Benchmark for orthorhombic Zr3N4

### Band gap
| source | value | notes |
|---|---|---|
| GW (G0W0@r²SCAN) | 1.93 eV | calculated |
| DFT-PBEsol | 1.01 eV | calculated |
| DFT (LDA) | 0.96 eV | calculated |
| DFT-r2SCAN | 1.41 eV | calculated |
| GAM | 1.12 eV | calculated |
| evGW0 | 1.97 eV | calculated |
| DFT-HSE06 | 1.98 eV | calculated |
| MS-B86bl | 1.26 eV | calculated |
| DD-r²SCANH with spin-orbit coupling | 2.03 eV | calculated |
| HSEsol+SOC | 1.95 eV | calculated |
| G0W0@r²SCAN, by G0W0, as the ionisation rates use it | 1.96 eV | calculated |
| r²SCANh | 2.03 eV | calculated |
| r²SCAN+D4 | 1.42 eV | calculated |
| Hartree-Fock+SOC | 8.59 eV | calculated |
| measured | 1.8 eV | optical absorption |